{"formula": "GeC", "sg": "R-3m", "case": "on the lattice of SiC", "xc": "DFT-LDA", "remark": "without LO-TO splitting", "ω_max(Γ) [cm⁻¹]": 1060}
{"formula": "cubic perovskite SrTiO₃", "case": "[110] axis strained uniaxially by +2%", "xc": "r²SCAN+rVV10", "remark": "without LO-TO splitting", "ω_max(Γ) [cm⁻¹]": 542, "observed": "unstrained SrTiO3 (cubic perovskite, Pm-3m): highest zone-centre phonon 544 cm⁻¹ (single crystal, 300 K, infrared ellipsometry)"}
{"formula": "wurtzite BN", "xc": "r²SCAN+D4", "remark": "without LO-TO splitting", "ω_max(Γ) [cm⁻¹]": 1149, "observed": "BN (hexagonal, AA' stacking, P63/mmc): highest zone-centre phonon 1367 cm⁻¹ (infrared spectroscopy)"}
{"formula": "BaSrZr2S6", "sg": "P-6m2", "xc": "MACE-MPA-0 (machine-learned potential)", "remark": "without LO-TO splitting", "ω_max(Γ) [cm⁻¹]": 357}